DFT results

Compound & Space group & Theory & Remark & Highest optical phonon frequency at Γ [cm⁻¹] & experiment \\
\hline
hexagonal LaBr$_3$ & - & r2SCAN+rVV10 & without LO-TO splitting & 161 & - \\
KAuSe$_2$ & P4/mbm & r2SCAN+rVV10 & without LO-TO splitting & 227 & highest zone-centre phonon 231 cm⁻¹ (far-infrared absorption) \\
CuNbF6 & Fm-3m & r2SCAN & has imaginary modes; without LO-TO splitting & 636 & - \\
SmBi$_2$O$_4$Cl & P4/mmm & r2SCAN & without LO-TO splitting & 538 & - \\
Zr3TiO8 & I-42m & r2SCAN & without LO-TO splitting & 747 & - \\
RbZnBe$_3$F$_9$ & P$\bar{6}$c2 & r2SCAN & without LO-TO splitting & 993 & - \\
CaRh$_2$Sn & Fm$\bar{3}$m & r2SCAN & without LO-TO splitting & 257 & - \\
NH$_4$CdPO$_4$·H$_2$O & Pnma & r2SCAN+rVV10 & has imaginary modes; without LO-TO splitting & 3508 & - \\
LaCoSi$_3$ & I4mm & r2SCAN & without LO-TO splitting & 353 & - \\
CsTi$_2$(PO$_3$F)$_2$(PO$_4$)F$_2$ & P2/c & r2SCAN & has imaginary modes; without LO-TO splitting & 1252 & - \\
BaCaFeN$_2$ & C2/m & r2SCAN & without LO-TO splitting & 612 & - \\
LiH$_4$IO$_6$·H$_2$O & P$\bar{1}$ & r2SCAN+rVV10 & without LO-TO splitting & 3688 & - \\
YScO$_2$Se & P2$_1$/m & r2SCAN & without LO-TO splitting & 567 & - \\
HoNiSb & F-43m & r2SCAN & without LO-TO splitting & 177 & - \\
Ag$_3$MgF$_7$ & C2/m & r2SCAN & without LO-TO splitting & 461 & - \\
La$_3$CrWO$_6$S$_3$ & P6$_3$/m & r2SCAN & without LO-TO splitting & 770 & - \\
Fe4O5 & Cmcm & r2SCAN+U & without LO-TO splitting & 606 & - \\
ordered Sn$_{0.5}$Ge$_{0.5}$ & F$\bar{4}$3m & r2SCAN & without LO-TO splitting & 236 & - \\
NH4MnPO4·H2O & Pmn21 & r2SCAN+U+rVV10 & has imaginary modes; without LO-TO splitting & 3565 & - \\
CaMn(BO3)2 & R-3 & r2SCAN+U & without LO-TO splitting & 1244 & - \\
Ba$_3$Sr$_4$(BO$_3$)$_3$F$_5$ & P6$_3$mc & r2SCAN & has imaginary modes; without LO-TO splitting & 1306 & - \\
Bi3AsTe3S3 & R3m & r2SCAN+rVV10 & has imaginary modes; without LO-TO splitting & 247 & - \\
YCrIrO6 & P-31c & r2SCAN+U & without LO-TO splitting & 717 & - \\
Sr$_2$CaWO$_6$ & Pmmn & r2SCAN & has imaginary modes; without LO-TO splitting & 874 & Sr2CaWO6 (P21/c): highest zone-centre phonon 818 cm⁻¹ (powder, Raman) \\